DFT results

| compound | space group | experiment | method | remark | ΔEf [eV atom⁻¹] |
|---|---|---|---|---|---|
| tetragonal ScBa2NbO6 | P4/mmm | - | SevenNet-l3i5 (machine-learned potential) | - | -3.02 |
| Sn3GeSi8 | Cm | - | GGA-PBEsol | - | 0.12 |
| Fe7Co4Ni3 | Pm | - | GGA-PBEsol | - | 0.02 |
| trigonal Be2Cd2HgSe5 | P3m1 | - | RPBE | doubtful: it includes the strain energy of another functional's geometry | -0.44 |
| rhombohedral Pb3HgS4 | R-3m | - | GGA-PBE | - | -0.38 |
| trigonal WZrS3Se | P3m1 | - | GGA-PBE | doubtful: it includes the strain energy of another functional's geometry | -0.92 |
| tetragonal PbTiO2Te | I4mm | - | r2SCAN+rVV10 | - | -1.73 |
| orthorhombic ordered AlAs0.25Sb0.75 | Amm2 | - | SCAN | - | -0.28 |
| WC-type hafnium nitride | - | HfN (B1, Fm-3m): formation enthalpy -1.91 eV/atom (298 K) | PET-OMAD-S (machine-learned potential) | - | -1.59 |
| 12R-lead iodide | R-3m | PbI2 (P-3m1): formation enthalpy -175.5 kJ/mol (standard enthalpy quoted from a thermochemical table) | PET-OMat-S (machine-learned potential) | doubtful: it includes the strain energy of another functional's geometry | -0.79 |
| tetragonal CoSi2 (cobalt disilicide) | I4/mmm | CoSi2 (Fm-3m): formation enthalpy -24.6 kcal/mol (298 K) | r²SCAN | doubtful: it includes the strain energy of another functional's geometry | 0.01 |
| orthorhombic ZrNbNi2Si4 | Pmmm | - | DFT-LDA | doubtful: it includes the strain energy of another functional's geometry | -0.31 |